DFT results

## Cu2ZnSnSe4 (I-42m)
MS2 results
formation energy from the elements: -0.33 eV/atom
expt.: Cu2ZnSnSe4 (I-4): formation enthalpy = -392 kJ/mol (calorimetry of direct synthesis from the elements)

## L21 Ni2HfGa
r2SCAN0 results
total magnetic moment per atom: 0.05 Bohr magnetons per atom

## rock-salt RbCl (Fm-3m), on the r2SCAN+rVV10 structure
AFQMC results
remark: in a supercell of 8 atoms, carried to the infinite crystal by the RPA
volume: 34.8 Å3/atom
expt.: volume = 35.60 Å³/atom (diffraction)

## europium diselenide (I4/mcm)
r2SCAN0 results
theoretical band gap: 2.10 eV

## matlockite-type strontium fluorochloride (P4/nmm)
SCAN results
formation energy from the elements: -3.61 eV/atom

## sigma-phase Ta2Al
r2SCAN+D4 results
lattice parameter a: 9.888 Å
cell parameter along the c axis: 5.180 Å
expt.: a = 9.828, c = 5.232 Å (Nb2Al type)

## YAu2 intermetallic (I4/mmm)
vdW-DF2 results
lattice parameter a: 3.885 Å
cell parameter along the c axis: 9.332 Å
expt.: a = 3.691, c = 8.959 Å (MoSi2 type)

## molybdenum borocarbide (Cmcm)
vdW-DF-cx results
formation energy from the elements: -0.34 eV/atom

## KB6 (Pm-3m)
revPBE results
volume: 11.0 Å3/atom

## demicheleite-(Cl) (bismuth sulfochloride) (Pnma), geometry from r2SCAN plus rVV10 nonlocal correlation
HSE06 results
remark: it relaxed far from the starting structure
theoretical band gap: 2.56 eV
expt.: band gap = 1.89 eV (experimental value quoted from Springer Materials)

## C15 HfCo2 (Fd-3m)
PBE+D3 results
formation energy from the elements: -0.39 eV/atom
expt.: formation enthalpy = -118 kJ/mol, or -0.408 eV per atom (by direct synthesis calorimetry)

## Zn3P2S8 (P-4n2), geometry: r2SCAN
HSE06 results
theoretical band gap: 3.46 eV
expt.: band gap = 3.12 eV (optical)

## skutterudite CeFe4P12
r2SCAN+D3 results
lattice parameter a: 7.720 Å
expt.: a = 7.792 Å (filled skutterudite, X-ray diffraction)

## cerium cobalt boride (CeCo3B2) (P6/mmm)
BEEF-vdW results
formation energy from the elements: -0.44 eV/atom

## V2AlC MAX phase (P63/mmc)
vdW-DF3-opt2 results
shear modulus (isotropic average): 136 GPa
E_iso: 325 GPa
Poisson's ratio of a randomly oriented polycrystal: 0.197
elastic constant C11: 346 GPa
elastic constant C12: 76.1 GPa
elastic constant C13: 109 GPa
expt.: shear modulus = 116 GPa (polycrystal, ultrasonic speeds of sound), Young's modulus = 277 GPa (polycrystal, sound velocity), Poisson's ratio = 0.2 (211 MAX phase)

## copper diphosphide (P2_1/c)
vdW-DF3-opt2 results
lattice parameter a: 5.784 Å
lattice parameter b: 4.812 Å
cell parameter along the c axis: 7.511 Å
unit cell parameter beta: 112.64 °
expt.: a = 5.8, b = 4.806, c = 7.526 Å (X-ray diffraction, on the paper's own axes)

## indium(I) bromide (Cmcm)
r2SCAN+rVV10 results
lattice parameter a: 4.515 Å
lattice parameter b: 12.204 Å
cell parameter along the c axis: 4.516 Å
expt.: a = 4.46, b = 12.39, c = 4.73 Å (diffraction, on the paper's own axes)

## bowieite (rhodium(III) sulfide)
optB88-vdW results
lattice parameter a: 8.568 Å
lattice parameter b: 6.053 Å
cell parameter along the c axis: 6.203 Å
expt.: a = 8.462, b = 5.985, c = 6.138 Å (diffraction, on the paper's own axes)

## Ce3Pd3Bi4 intermetallic (I-43d)
PBE results
lattice parameter a: 10.067 Å
expt.: a = 10.052 Å (X-ray diffraction)

## rock-salt potassium bromide (Fm-3m)
vdW-DF3-opt2 results
zone-center transverse-optic mode frequency ω_TO: 122 cm⁻¹
expt.: zone-centre TO phonon = 113 cm⁻¹ (infrared reflectivity oscillator fit)

## NaInSe2 (R-3m)
optB86b-vdW results
formation energy from the elements: -0.83 eV/atom

## EuZn2P2 (P-3m1)
optB86b-vdW results
total magnetic moment per atom: 1.40 Bohr magnetons per atom
expt.: saturation moment per atom = 1.4 μB (trigonal anti-La2O3 (CaAl2Si2) type, single crystal, in a saturating field, magnetisation versus field)

## tetragonal gamma-lithium aluminate
r2SCANh results
volume: 10.3 Å3/atom
expt.: volume = 10.52 Å³/atom (diffraction)

## CaC2-type lutetium dicarbide (I4/mmm)
vdW-DF3-opt2 results
formation energy from the elements: -0.24 eV/atom
expt.: formation enthalpy = -117 kJ/mol (298 K)

## chalcopyrite silver gallium sulfide
r2SCAN results
formation energy from the elements: -0.63 eV/atom
expt.: formation enthalpy = -302.8 kJ/mol, or -0.7846 eV/atom (298 K, EMF)

## cerium ruthenium antimonide (CeRu4Sb12) (Im-3)
r2SCAN+rVV10 results
bulk modulus B: 108 GPa
expt.: bulk modulus = 96.6 GPa (filled skutterudite, single crystal, 4.2 K, ultrasonic phase comparison)

## hydrophilite (calcium chloride)
PBE+D3 results
volume: 27.3 Å3/atom
expt.: volume = 28.09 Å³/atom (diffraction)

## cubic thallium cadmium sulfate
optB88-vdW results
shear modulus (isotropic average): 19.9 GPa
E_iso: 49.7 GPa
Poisson's ratio of a randomly oriented polycrystal: 0.248
elastic constant C11: 62.7 GPa
elastic constant C12: 18.0 GPa
elastic constant C13: 18.0 GPa
expt.: C11 = 78 GPa (I (cubic), single crystal, Brillouin scattering), C12 = 30.6 GPa (I (cubic), single crystal, Brillouin scattering)

## gallium antimonide
revPBE results
volume: 30.7 Å3/atom

## rhombohedral B4C (R-3m)
AM05 results
bulk modulus B: 232 GPa
expt.: bulk modulus = 248 GPa

## rock-salt sodium hydride
optB86b-vdW results
theoretical lowest direct bandgap: 4.74 eV

## C14 ScFe2 (P63/mmc)
RPBE results
volume: 14.6 Å3/atom
expt.: ScFe2 (Fd-3m): volume = 14.53 Å³/atom (diffraction)